When GeSi11 (space group Cm) (on the lattice of SnSi11) is calculated with GFN1-xTB (tight binding), the harmonic average of the effective mass of holes over crystal directions is 0.286 m0.
When In1 N2 Sc1 (space group R$\bar{3}$m) is calculated with LDA, the calculated E$_{g}$ is 1.8 eV.
We ran PBEsol on In2 Ni1 O4 (space group I4/mmm) and found that its DOS near E$_{F}$ (about ±0.2 eV) is 0.273 states/eV per atom, its spin polarization near the Fermi level is -17.42 % and its largest on-site spin moment is 0.382 μB.
When CoNi2Cu (space group R3m) (+2.4% uniaxial strain along [11-20], other dimensions held) is calculated with PBE, the net magnetization is 0.7 μ_B/atom.
We ran PBE on As2 Ga3 P1 (space group P3m1) (P = 2 GPa) and found that its average volume per atom is 22 Å3/atom.
We ran SCAN on Al1 Ga3 N3 P1 (space group P3m1) and found that its DOS near E$_{F}$ (about ±0.2 eV) is 0.054 states/eV per atom.
We ran PET-OMAD-S (machine-learned potential) on As1 Ga3 Sb2 (space group Imm2) (uniaxially strained by -1.6% along [100]) (remark: without LO-TO splitting) and found that its highest phonon wavenumber at q = 0 (without LO–TO splitting) is 246 cm^-1.
When Hf3 O8 Zr1 (space group Cmmm) is calculated with PBEsol, the harmonic average of the effective mass of holes over crystal directions is 1.998 m0.
When BiF$_{3}$ (bismuth fluoride) (space group Pnma) is calculated with r2SCAN+D3(BJ), the calculated E$_{g}$ is 5.7 eV.
We ran vdW-DF-cx on HfZrO$_{4}$ (hafnium zirconate) (space group R$\bar{3}$m) and found that its average volume per atom is 11 Å3/atom.
We ran PET-OMat-S+D3(BJ) (machine-learned potential) on Al3 B1 N4 (space group Cm) and found that its average volume per atom is 9 Å3/atom.
We ran PBE on As2 Ga1 In1 (space group Cm) (uniaxially strained by +1.6% along [010]) and found that its average volume per atom is 27 Å3/atom.
When Ge1 Se1 Sn1 Te1 (space group Pmn2$_{1}$) (uniaxially strained by -1% along [001]) is calculated with HSE06@PBE, the calculated smallest direct gap is 0.918 eV.
When Sr$_{2}$NiMoO$_{6}$ (strontium nickel molybdate) (space group I4/m) (uniaxially strained by +2% along [100]) is calculated with r2SCAN, the c lattice constant is 7.867 Å, the mass per unit volume is 5.767 g/cm³, the average nearest-neighbor distance is 2.070 Å, the shortest Sr–neighbor distance in the first coordination shell is 2.626 Å and the maximum distance from Sr to its first-shell neighbors is 2.961 Å. When unstrained Sr2NiMoO6 (I4/m) is measured, a = 5.547, c = 7.897 Å (295 K, neutron powder diffraction).
We ran PBEsol on Sr2MnCoO6 (space group P4/mmm) and found that its DOS near E$_{F}$ (about ±0.2 eV) is 0.624 states/eV per atom, its spin polarization near the Fermi level is 2.15 % and its largest on-site spin moment is 2.431 μB.
When Al1 Co2 Ni1 (space group I4/mmm) (+2.25% shear deformation between [100] and [001]) is calculated with RPBE, the DOS near E$_{F}$ (about ±0.2 eV) is 1.123 states/eV per atom, the ⟨v$_{F}$⟩ is 2.353 10⁵ m/s, the spin polarization near the Fermi level is -69.18 % and the largest on-site spin moment is 1.293 μB.